Computed values

formula  space group  case  method  remark  result  expt.
monoclinic TiGe2O6  C2, No. 5  -  rigid-ion Morse (force field)  -  shear modulus (VRH average) 19.31 GPa; VRH-averaged elastic modulus E 26.53 GPa; largest normal-mode wavenumber at the simulation cell's Brillouin-zone center 1035 cm^-1; ΔE_mix vs. P3121 GeO2 and P3121 TiO2 1.123 meV per atom; Voigt-Reuss-Hill Poisson ratio ν_VRH -0.313; longitudinal sound speed in the polycrystalline material 3.209 km s⁻¹  -
orthorhombic copper selenide (CuSe2)  Pnnm, No. 58  (010) slab, 15.6-Å-thick slab  r2SCAN+rVV10  -  theoretical energy gap 0.0 eV  bulk CuSe2 (Pa-3): band gap 0 eV (a metal, no gap)
rhombohedral AlBN2  R3m, No. 160  point defect Ge_{Al}, site fraction 1/7  r²SCAN  doubtful  net magnetic moment of the simulation cell (spin only) 0.156 μ_B; largest local spin magnetic moment μ_spin 0.008 μ_B  -
orthorhombic Sb2Se3  Pnma, No. 62  point defect I_{Se} (2-fold site), site fraction 1/24  revPBE+D3(BJ)  doubtful: it includes the strain energy of another functional's geometry  ΔE_sub 0.3 eV  -
monoclinic Zr2NiZnAl2 intermetallic  C2/m, No. 12  -  GGA-PBEsol  -  minimum nearest-neighbour distance 2.382 Å  -
orthorhombic Ga3AlN2P2  Cmm2, No. 35  point defect Zn_{Ga} (site 2 of 2), 8.33% Zn-doped  GGA-PBEsol  -  theoretical HOMO-LUMO gap 0.000 eV  -
tetragonal scandium indium nitride (ScInN2)  P4/mmm, No. 123  -  LDA  without LO-TO splitting  maximum zone-center phonon frequency (no LO-TO splitting) 520 cm^-1  -
orthorhombic Ba4Mg2In2Si3Ge  Fmm2, No. 42  neutral point defect Mg_{i}, 24-atom supercell  LDA  -  N(E) within ~0.4 eV of E_F 0.368 states/eV per atom  -
rhombohedral AlBNSb  R3m, No. 160  point defect Zn_{Al}, 25% Zn-doped  GGA-PBEsol  doubtful  N(E) within ~0.4 eV of E_F 0.114 states/eV per atom  -
trigonal calcium copper aluminum antimonide (CaCuAlSb2)  P3m1, No. 156  (11-20) slab, 6.6-Å-thick slab  GGA-PBEsol  -  EA 3.9 eV  -
Li3GaAl2O6  C2/m  (100) surface, 8.7 Å film  GGA-PBEsol  -  EA 2.7 eV  -
trigonal WSiC2  P3m1, No. 156  -  GGA-PBEsol  -  N(E) within ~0.4 eV of E_F 0.294 states/eV per atom  -
W3MoS4Te4  Pm  neutral S vacancy (site 4 of 4), 24-atom cell  GGA-PBE  doubtful  N(E) within ~0.4 eV of E_F 0.351 states/eV per atom  -
monoclinic InAl6 intermetallic  C2/m, No. 12  (100) slab, 9.4-Å-thick slab  PBE+D2  -  N(E) within ~0.2 eV of E_F 0.511 states/eV per atom  -
tetragonal Be2GeSiAs4  I-4, No. 82  neutral point defect V_{Si}, 40-atom cell, chemical potentials of the pure elements  SCAN  doubtful: it includes the strain energy of another functional's geometry  formation energy 4.1 eV  -
trigonal InGa2SbBi2  P3m1, No. 156  point defect Si_{Ga} (next to 4 Bi), site fraction 1/8  r²SCAN  -  N(E) within ~0.4 eV of E_F 0.136 states/eV per atom  -
rhombohedral InAlAsBi  R3m, No. 160  -  GGA-PBE  -  softest optical mode frequency at q = 0 (negative if unstable) 37.89 cm^-1  -
hexagonal GeSiC2  P-6m2, No. 187  neutral point defect V_{C} (next to 3 Si), 36-atom cell, chemical potentials of the pure elements  r2SCAN+rVV10  -  formation energy 4.4 eV  -
(10-10) wurtzite ZnSe surface  P63mc, No. 186  10.3-Å-thick slab  GGA-PBEsol  -  valence band maximum below the vacuum level 5.7 eV  ZnSe (F-43m): ionisation energy 6.7 eV (approximate)
tetragonal SrPbSi2O6  P4/mmm, No. 123  -  MACE-MPA-0 (machine-learned potential)  -  E_f -2.4 eV per atom  -
rock-salt ScN  Fm-3m  -  PBE+rVV10L  -  N(E) within ~0.2 eV of E_F 0.027 states/eV per atom  -
trigonal Ge7C  P3m1, No. 156  -  GGA-PBEsol  without LO-TO splitting  maximum zone-center phonon frequency (no LO-TO splitting) 614 cm^-1  -
GdN  Fm-3m  (110) surface, 10.4 Å film  PET-OMat-S (machine-learned potential)  -  specific surface energy 1.6 J/m2  -
W3MoS8  Pmm2  neutral S vacancy (site 4 of 4), 24-atom cell  HSE06@PBE  -  theoretical largest energy gap near the Fermi level 0.745 eV; theoretical HOMO-LUMO gap 0.745 eV  Mo0.25W0.75S2 (alloy, P63/mmc): band gap 2.27 eV (1 layer, 300 K, scanning tunnelling spectroscopy)